[PBE] Er₂NiSiGe (C2/m): unit cell dimension a = 10.21 Å, lattice parameter b = 4.185 Å, lattice parameter c = 9.988 Å, ∠(a, c) of the conventional cell = 117.6 degrees
[PBE+D3(BJ)] TiMo₂ReS₈ (P3m1): unit cell dimension a = 3.195 Å, lattice parameter c = 23.63 Å, density = 5.426 g/cm³, mean nearest-neighbor separation = 2.400 Å
[PBE] SrAg₂ZrTe₄ (Cmm2): unit cell dimension a = 9.008 Å, lattice parameter b = 10.31 Å, lattice parameter c = 5.654 Å, density = 5.724 g/cm³, mean nearest-neighbor separation = 2.840 Å
[PBE] LaInSb (I4₁md), at 0.5 GPa: unit cell dimension a = 4.334 Å, lattice parameter c = 19.96 Å, density = 6.652 g/cm³, mean nearest-neighbor separation = 3.053 Å, minimum first-shell distance around In = 2.919 Å, distance from In to its farthest first-shell neighbor = 3.034 Å
[r2SCAN] ordered Sn₀.₃Si₀.₇ (R3m), -1.6% biaxial strain in the (0001) plane: unit cell dimension a = 4.023 Å, lattice parameter c = 50.63 Å, density = 3.879 g/cm³, mean nearest-neighbor separation = 2.433 Å, minimum first-shell distance around Sn = 2.522 Å, distance from Sn to its farthest first-shell neighbor = 2.606 Å
[PBE] LiAuS (Fddd), +3% biaxial strain in the (100) plane: unit cell dimension a = 8.738 Å, lattice parameter b = 9.419 Å, lattice parameter c = 11.64 Å, density = 6.542 g/cm³, mean nearest-neighbor separation = 2.418 Å, minimum first-shell distance around Au = 2.337 Å [experimental value: LiAuS (Fddd): a = 8.925, b = 8.969, c = 11.206 Å (153 K, diffraction, on the paper's own axes)]
[PBEsol] AuIn2Sn2 (Aea2), +1.5% biaxial strain in the (001) plane: unit cell dimension a = 6.370 Å, lattice parameter b = 6.642 Å, lattice parameter c = 11.58 Å, density = 9.005 g/cm³, mean nearest-neighbor separation = 2.837 Å, minimum first-shell distance around In = 2.834 Å
[PBE] ordered BaHfSe₁.₅Te₁.₅ (P6̄m2), at 1 GPa: unit cell dimension a = 7.488 Å, lattice parameter c = 6.465 Å, density = 6.619 g/cm³, mean nearest-neighbor separation = 2.946 Å, minimum first-shell distance around Hf = 2.674 Å, distance from Hf to its farthest first-shell neighbor = 3.371 Å
[PBEsol] ordered In₀.₅Ga₀.₂₅Al₀.₂₅Sb (Pmm2), +1% biaxial strain in the (001) plane: unit cell dimension a = 4.520 Å, lattice parameter b = 9.041 Å, lattice parameter c = 6.257 Å, density = 5.282 g/cm³, mean nearest-neighbor separation = 2.716 Å, minimum first-shell distance around In = 2.808 Å
[PBEsol] WMoO6 (Pmm2): unit cell dimension a = 3.770 Å, lattice parameter b = 7.498 Å, lattice parameter c = 3.945 Å, density = 5.597 g/cm³, mean nearest-neighbor separation = 1.820 Å, minimum first-shell distance around W = 1.771 Å
[PBE+D3(BJ)] NbWS4 (P-3m1), -2.25% biaxial strain in the (0001) plane: unit cell dimension a = 3.152 Å, lattice parameter c = 24.15 Å, density = 6.474 g/cm³, mean nearest-neighbor separation = 2.420 Å, minimum first-shell distance around Nb = 2.434 Å, distance from Nb to its farthest first-shell neighbor = 2.436 Å
[PBEsol] tetragonal GeO₂: unit cell dimension a = 4.426 Å, lattice parameter c = 2.887 Å, density = 6.144 g/cm³, mean nearest-neighbor separation = 1.885 Å, minimum first-shell distance around O = 1.885 Å, distance from O to its farthest first-shell neighbor = 1.917 Å [experimental value: a = 4.388, c = 2.859 Å (tetragonal, X-ray diffraction), density = 6.28 g/cm³ (rutile, 298 K)]
[PBEsol] YTaO₄ (P4̄m2): unit cell dimension a = 3.555 Å, lattice parameter c = 5.320 Å, density = 8.247 g/cm³, mean nearest-neighbor separation = 2.097 Å [experimental value: YTaO4 (phase not stated): density = 7.5 g/cm³ (Nb-activated phosphor)]
[PBEsol] tetragonal perovskite SrSnO₃: unit cell dimension a = 5.661 Å, lattice parameter c = 8.242 Å, density = 6.396 g/cm³, mean nearest-neighbor separation = 2.159 Å [experimental value: SrSnO3 (perovskite, Pnma): density = 6.434 g/cm³ (from unit-cell volume)]
[r2SCAN+rVV10] InB₃N₄ (Imm2), at 3 GPa: unit cell dimension a = 2.674 Å, lattice parameter b = 12.35 Å, lattice parameter c = 5.087 Å, density = 4.020 g/cm³, mean nearest-neighbor separation = 1.519 Å
[LDA] VBC (P6̄m2), -1.2% biaxial strain in the (11-20) plane: unit cell dimension a = 2.733 Å, lattice parameter c = 3.295 Å, density = 5.689 g/cm³, mean nearest-neighbor separation = 1.800 Å, minimum first-shell distance around B = 1.579 Å, distance from B to its farthest first-shell neighbor = 1.589 Å
[PBE+U] MnAsO2F2 (C2/c): unit cell dimension a = 11.56 Å, lattice parameter b = 5.156 Å, lattice parameter c = 5.493 Å, ∠(a, c) of the conventional cell = 104.5 degrees
[LDA] ordered Ge₀.₉Si₀.₁ (R3m), -1.2% biaxial strain in the (0001) plane: unit cell dimension a = 3.913 Å, lattice parameter c = 48.67 Å, density = 5.261 g/cm³, mean nearest-neighbor separation = 2.401 Å, minimum first-shell distance around Ge = 2.381 Å, distance from Ge to its farthest first-shell neighbor = 2.436 Å
[PBE] GeSc₂SeTe₃ (Imm2), +1.5% biaxial strain in the (100) plane: unit cell dimension a = 5.791 Å, lattice parameter b = 5.976 Å, lattice parameter c = 11.67 Å, density = 5.132 g/cm³, mean nearest-neighbor separation = 2.784 Å, minimum first-shell distance around Se = 2.567 Å
[PBEsol] IrPtGeSi (P2₁/m), -3% uniaxial strain along [010]: unit cell dimension a = 5.489 Å, lattice parameter b = 3.506 Å, lattice parameter c = 6.244 Å, density = 13.49 g/cm³, mean nearest-neighbor separation = 2.421 Å, minimum first-shell distance around Pt = 2.439 Å
[r2SCAN+D3(BJ)] ordered In₀.₅Ga₀.₅Se (P6̄m2), +1.6% biaxial strain in the (0001) plane: unit cell dimension a = 3.943 Å, lattice parameter c = 16.40 Å, density = 5.151 g/cm³, mean nearest-neighbor separation = 2.551 Å, minimum first-shell distance around Ga = 2.438 Å, distance from Ga to its farthest first-shell neighbor = 2.515 Å
[rev-vdW-DF2] Ga₂AsBr (R3m): unit cell dimension a = 4.045 Å, lattice parameter c = 23.94 Å, density = 4.322 g/cm³, mean nearest-neighbor separation = 2.563 Å, minimum first-shell distance around Br = 2.759 Å, distance from Br to its farthest first-shell neighbor = 2.759 Å
[PBEsol] HfZr3O8 (Pmm2), +2% biaxial strain in the (100) plane: unit cell dimension a = 3.525 Å, lattice parameter b = 7.299 Å, lattice parameter c = 5.267 Å, density = 7.110 g/cm³, mean nearest-neighbor separation = 2.061 Å, minimum first-shell distance around Zr = 2.054 Å
[PBE] ordered Hf₀.₅Zr₀.₅O₂ (P4̄m2): unit cell dimension a = 3.608 Å, lattice parameter c = 5.247 Å, density = 8.113 g/cm³, mean nearest-neighbor separation = 2.077 Å
[PBE] klockmannite CuSe, started as P63/mmc: unit cell dimension a = 4.039 Å, lattice parameter c = 17.57 Å, density = 5.720 g/cm³, mean nearest-neighbor separation = 2.396 Å, shortest Cu–X distance (X any atom) = 2.332 Å [experimental value: a = 3.93, c = 17.22 Å (klockmannite), density = 5.99 g/cm³ (klockmannite (α))]
[PBEsol] CoNi₃GeSi₃ (Pm), +1% biaxial strain in the (001) plane: unit cell dimension a = 5.249 Å, lattice parameter b = 3.291 Å, lattice parameter c = 5.632 Å, density = 6.688 g/cm³, mean nearest-neighbor separation = 2.280 Å, minimum first-shell distance around Ge = 2.321 Å
[PBEsol] In₂Ga₂N₃As (Pmm2): unit cell dimension a = 3.559 Å, lattice parameter b = 7.069 Å, lattice parameter c = 5.017 Å, density = 6.393 g/cm³, mean nearest-neighbor separation = 2.110 Å, minimum first-shell distance around N = 2.032 Å
[PBE] MgCu2VO4 (P-6m2), -1% biaxial strain in the (0001) plane: unit cell dimension a = 3.275 Å, lattice parameter c = 9.989 Å, density = 4.768 g/cm³, mean nearest-neighbor separation = 1.928 Å, minimum first-shell distance around V = 1.874 Å, distance from V to its farthest first-shell neighbor = 1.891 Å
[PBEsol] Fe₂AlO₄ spinel (Fd3̄m): unit cell dimension a = 8.259 Å, density = 4.778 g/cm³, mean nearest-neighbor separation = 1.868 Å, minimum first-shell distance around O = 1.790 Å, distance from O to its farthest first-shell neighbor = 1.790 Å [experimental value: a = 8.31 Å (powder XRD)]
[PBEsol] Nb4P2O (P-6m2), at 4 GPa: unit cell dimension a = 3.451 Å, lattice parameter c = 10.23 Å, density = 7.075 g/cm³, mean nearest-neighbor separation = 2.242 Å, minimum first-shell distance around O = 1.992 Å, distance from O to its farthest first-shell neighbor = 2.135 Å
[PBE] BiVO₄ (P4̄m2): unit cell dimension a = 3.470 Å, lattice parameter c = 6.164 Å, density = 7.247 g/cm³, mean nearest-neighbor separation = 2.043 Å [experimental value: BiVO4 (pucherite, Pbcn): density = 6.63 g/cm³ (calculated from unit cell, X-ray)]
[PBEsol] ScCu2InO4 (C2/m), -4.5% biaxial strain in the (010) plane: unit cell dimension a = 11.11 Å, lattice parameter b = 3.407 Å, lattice parameter c = 5.397 Å, density = 5.782 g/cm³, mean nearest-neighbor separation = 1.855 Å, minimum first-shell distance around In = 2.110 Å